[HSE06 hybrid DFT] Li3AlH6 (R-3): theoretical bandgap = 4.70 eV
[DD-RSH-CAM with spin-orbit coupling] CuGeAsSe (Pca21): theoretical bandgap = 0.80 eV
[r²SCAN+rVV10] Er(OH)Se (P21/m) (remark: 4f levels left out): theoretical bandgap = 2.52 eV
[r2SCAN meta-GGA] CsVTe2 (cesium vanadium telluride) (C2/c): theoretical bandgap = 0.13 eV
[r2SCAN meta-GGA] HeMo54 (P-4m2), no spin: theoretical bandgap = 0.00 eV
[HSE06 hybrid DFT] Cu2ZnSiS4 (Pc): theoretical bandgap = 3.11 eV [experimental value: Cu2ZnSiS4 (phase not stated): optical gap = 3.25 eV (300 K, unpolarized light, optical absorption)]
[r2SCAN meta-GGA] Sc4SbTe3 (I4/mmm): theoretical bandgap = 0.00 eV
[HSE06 hybrid DFT] yttrium sesquichloride (Y2Cl3) (C2/m): theoretical bandgap = 1.24 eV [experimental value: optical gap = 1.14 eV (at room temperature, from optical reflectance, on a pressed powder)]
[HSE06 hybrid DFT] rhombohedral alite (tricalcium silicate): theoretical bandgap = 4.83 eV
[r²SCAN+rVV10] diyttrium carbide electride, non-spin-polarized: theoretical bandgap = 0.00 eV [experimental value: Y2C (R-3m): band gap = 0 eV (metallic, no gap)]
[HSE06 hybrid DFT] Cu2CdGeTe4 (Pmn21): theoretical bandgap = 0.82 eV
[HSE06 hybrid DFT] Rb2CaF4 (rubidium calcium fluoride) (I4/mmm): theoretical bandgap = 8.17 eV
[r²SCAN+rVV10] Ba2Au3Sn intermetallic (Pmm2): theoretical bandgap = 0.00 eV
[GW (G₀W₀@r²SCAN)] LiNbO3-type lithium tantalate, start: r²SCAN: theoretical bandgap = 5.89 eV [experimental value: band gap = 4.8 eV]
[an optimally tuned hybrid] titanium orthosilicate (TiSiO4) (F-43m): theoretical bandgap = 7.88 eV
[r2SCAN meta-GGA] Ba2ZrO3 (barium zirconium oxide) (Immm): theoretical bandgap = 0.00 eV